Computed values

At the PBE+D3(BJ) level, V$_{\mathrm{Na}}^{×}$ in antifluorite sodium telluride (supercell size: 24 atoms) shows a calculated maximum gap around the Fermi energy of 2.069 eV and a calculated gap between the highest occupied and lowest unoccupied levels of 0.000 eV.
According to rev-vdW-DF2, Sb$_{\mathrm{Se}}$ (site 2 of 3) in Hf$_2$TaSe$_6$ (space group P$\bar{3}$m1, trigonal) (1 of 24 replaced) has a N(E) within ~0.4 eV of E$_F$ of 0.286 states/eV per atom.
According to LDA, a sheet of PtS2 (space group P-3m1) (2 layers) has an electron affinity of 5.04 eV.
According to r²SCAN, ZrTiSi$_2$ (space group Pmn2$_1$, orthorhombic) (remark: doubtful: it includes the strain energy of another functional's geometry) has an E$_{form}$ of -0.87 eV per atom.
At the r²SCAN level, Br substituting for Se (site 4 of 5) in Zr2Sn2S3Se5 (space group P1) (1 in 10) (remark: doubtful: it includes the strain energy of another functional's geometry) shows a ΔE$_{sub}$ of -0.20 eV.
At the GGA-PBEsol level, the (10$\bar{1}$0) surface of Be$_2$GaTi$_3$ (space group P$\bar{3}$m1, trigonal) (thickness t = 14.6 Å) shows a N(E) within ~0.2 eV of E$_F$ of 0.987 states/eV per atom.
At the GGA-PBE level, Te$_{\mathrm{Ga}}^{×}$ in a sheet of gallium telluride (biaxial strain ε$_∥$ = +2.4%, cell size 36 atoms) shows a total magnetic moment per cell of 1 μ_B and a max. atomic spin moment m$_s$ of 0.169 μ_B.
According to GGA-PBEsol, the (001) surface of rocksalt zirconium nitride (thickness t = 6.8 Å) has a surface energy of 1.60 J/m2.
According to GGA-PBE, the (11$\bar{2}$0) surface of In$_2$AlSb$_2$As (space group P3m1, trigonal) (thickness t = 4.4 Å) (remark: doubtful: it includes the strain energy of another functional's geometry) has a surface energy of 0.33 J/m2.
At the GGA-PBE level, YSc2AlN4 (space group P2) shows an a-axis lattice constant of 5.494 Å, a unit-cell edge length b of 6.582 Å and a lattice parameter c of 5.505 Å.
At the GGA-PBE level, the (110) surface of VFeCoSi (space group F-43m) (4.0 Å film) shows a work function of 4.57 eV.
At the GGA-PBEsol level, InAlO3 (space group R3c) shows a lowest optical-branch frequency at the BZ center (negative for an imaginary mode) of 145.8 cm-1, an average electronic part of the relative permittivity of 4.191, a zero-frequency electronic refractive index (directional average) of 2.047 and a refractive index difference n$_e$ − n$_o$ of -0.064.
At the GGA-PBE level, the (110) surface of L10 TiGa (space group P4/mmm, tetragonal) (thickness t = 9.8 Å) shows a work function of 4.01 eV.
At the LDA level, Al$_2$InGa$_9$Se$_3$S$_9$ (space group P31m, trigonal) shows a m$_e$* of 0.17 mₑ.
According to GGA-PBE, V$_{\mathrm{Co}}^{×}$ in Co$_2$NiAl$_3$ (space group P$\bar{3}$m1, trigonal) (supercell size: 36 atoms) has a N(E) within ~0.4 eV of E$_F$ of 0.523 states/eV per atom, a DOS spin polarization near E$_F$ of 6.83 % and a max. atomic spin moment m$_s$ of 0.606 μ_B.
At the PET-OMAD-S (machine-learned potential) level, IrMoO$_5$ (space group Amm2, orthorhombic) shows a G$_{VRH}$ of 81.40 GPa, an aggregate Young's modulus Y (VRH) of 214.9 GPa, a VRH Poisson's ratio of 0.320, a longitudinal acoustic velocity (polycrystalline average) of 6.750 km s⁻¹, a transverse acoustic velocity v$_T$ in polycrystalline form of 3.472 km s⁻¹ and a Debye temperature from elastic constants of 493.2 K.
At the MACE-MPA-0 (machine-learned potential) level, Se$_{\mathrm{S}}^{×}$ (site 1 of 3) in NbWS$_3$Se (space group P3m1, trigonal) (pure-element reservoirs, 24-atom supercell) (remark: doubtful: it includes the strain energy of another functional's geometry) shows a defect formation enthalpy ΔH$_f$ of 0.48 eV.
At the HSE06@PBE level, the (110) surface of HP3-silicon disulfide (thickness t = 10.0 Å) shows a calculated energy gap of 3.57 eV.
At the PET-MAD-S 1.6 (machine-learned potential) level, NaTl-type LiZn (space group Fd$\bar{3}$m, cubic) shows an average volume per atom of 14.2 A^3/atom. When LiZn (Fd-3m) is measured, the volume is 15.14 Å³/atom (diffraction).
According to GGA-PBE, Ga substituting for Si (site 2 of 2) in LuSi2NbO8 (space group I-4m2) (1 in 6) (remark: doubtful) has a total magnetic moment per cell of 0.000 μ_B and a max. atomic spin moment m$_s$ of 0.000 μ_B.
At the RPBE level, Ga$_{\mathrm{Al}}^{×}$ in AlGa$_2$As$_3$ (space group I$\bar{4}$m2, tetragonal) (supercell size: 54 atoms) shows a calculated maximum gap around the Fermi energy of 0.654 eV and a calculated gap between the highest occupied and lowest unoccupied levels of 0.654 eV.
According to r2SCAN+rVV10, the (010) surface of Fe$_2$CoNi (space group Cm, monoclinic) (thickness t = 6.3 Å) has a net spin moment of 2.13 μB/atom.
At the rev-vdW-DF2 level, Se$_{\mathrm{S}}$ in WMoS$_2$Te$_2$ (space group P$\bar{6}$m2, hexagonal) (1 of 8 replaced) shows a ΔE$_{sub}$ of 0.37 eV.
According to GGA-PBEsol, the (001) surface of rutile titanium dioxide (space group P4$_2$/mnm, tetragonal) (thickness t = 7.3 Å) has a valence band maximum below the vacuum level of 5.65 eV. Experiment gives it an ionisation energy of 7.36 eV (single crystal, (001) face, photoelectron spectroscopy).
At the GGA-PBEsol level, the (010) surface of In2GaAlAs4 (space group Cm) (6.2 Å film) shows a surface energy of 0.66 J/m2.
At the GGA-PBEsol level, Ni$_{\mathrm{Li}}$ in AgLiTcCl$_6$ (space group R3, rhombohedral) (1 of 4 replaced) (remark: doubtful: the cells may be in different spin or electronic states, so their differences needn't come from the stated change) shows an a-axis lattice constant of 6.233 Å, a lattice parameter c of 17.66 Å and a volume change per atom of 2.818 %.
According to GGA-PBEsol, hafnon (hafnium silicate) has an E$_{form}$ of -3.21 eV per atom. In experiments on it, the formation enthalpy is -2050 kJ/mol (powder, 298 K, drop solution calorimetry).
According to r²SCAN, YTaO4 (space group P21/c) has an average volume per atom of 13.1 A^3/atom. In experiments on YTaO4 (P2/c), the volume is 12.21 Å³/atom (diffraction).
According to GGA-PBEsol, MgCdZn2S4 (space group P3m1) has an a-axis lattice constant of 3.912 Å, a lattice parameter c of 12.89 Å, a density of 3.847 g/cm3, a mean distance to the closest neighbouring atom of 2.362 Å and a closest atom–atom distance of 2.315 Å.
According to GGA-PBEsol, the (010) surface of HfTiNbN$_3$ (space group Imm2, orthorhombic) (thickness t = 6.5 Å) has a work function of 2.66 eV.
At the PBE+D3(BJ) level, a sheet of Ga$_3$SeS$_2$ (space group C2/m, monoclinic) (2L) shows a valence band maximum below the vacuum level of 5.72 eV.
According to PET-OMAD-S+D3(BJ) (machine-learned potential), a sheet of BiSbSeTe$_2$ (space group C2/m, monoclinic) (1L nanosheet) has an energy of cleavage of 0.70 J/m2.